Benchmark for GdTl9Te6 (I4/m)

Lattice constant c. Calculations give 13.58 Å with PBE+U and 13.02 Å with PBEsol. Experiment gives 13.027 Å (polycrystal, powder X-ray diffraction) and 13.066 Å (295 K, powder X-ray diffraction).

Lattice constant a. Calculations give 8.782 Å with PBEsol and 9.009 Å with PBE+U. In the lab it is 8.87 Å (295 K, powder X-ray diffraction) and 8.87 Å (polycrystal, powder X-ray diffraction).